compound	space group	experiment	functional	remark	result
FeB-type lanthanum monosilicide	-	a = 8.38, b = 3.99, c = 6.02 Å (diffraction, on the paper's own axes)	RPBE	-	lattice parameter a 8.515 Å; lattice parameter b 4.041 Å; cell length c 6.106 Å
GaV4S8	F-43m	volume = 17.34 Å³/atom (diffraction)	SCAN	-	volume per atom 17.5 Å^3/atom
LaCu2	P6/mmm	a = 4.345, c = 3.819 Å (diffraction)	PBE	-	lattice parameter a 4.346 Å; cell length c 3.853 Å
211 MAX phase vanadium aluminum carbide	-	shear modulus = 116 GPa, Young's modulus = 283 GPa (211 MAX phase), Poisson's ratio = 0.2 (211 MAX phase)	BEEF-vdW	-	polycrystalline shear modulus G 132 GPa; isotropic modulus of elasticity E 316 GPa; isotropic Poisson's ratio 0.197; c11 334 GPa; c12 75.3 GPa; c13 106 GPa
orthorhombic ClO3PbV	Pnma, No. 62	band gap = 2.25 eV (powder, diffuse reflectance)	PBE	-	calculated E_gap 2.26 eV
pyrite-type rhodium diselenide	-	-	HSEsol	-	spin moment of rhodium 0.00 μB
hcp holmium	P63/mmc, No. 194	bulk modulus = 40.4 GPa (298 K)	BEEF-vdW	-	bulk elastic modulus 45 GPa
tetragonal diiron boride	I4/mcm, No. 140	ordered moment = 1.9 μB (tetragonal CuAl2-type, for Fe)	rVV10	-	spin moment of iron 1.80 μB
KOs2O6	Fd-3m	Debye temperature = 280 K (β-pyrochlore)	LDA	-	compressional wave velocity v_p 6.10 km/s; transverse elastic wave velocity 3.51 km/s; Debye temperature T_D 482 K
2H-tin(IV) sulfide	P-3m1, No. 164	-	r2SCAN+rVV10	the highest of several in any direction	zone-center LO phonon frequency 359 cm⁻¹
hexagonal Fe2Ta	P63/mmc, No. 194	-	LDA	-	volume per atom 12.0 Å^3/atom
ilmenite sodium bismuthate(V)	R-3, No. 148	band gap = 2.6 eV	HSE06	-	calculated E_gap 2.75 eV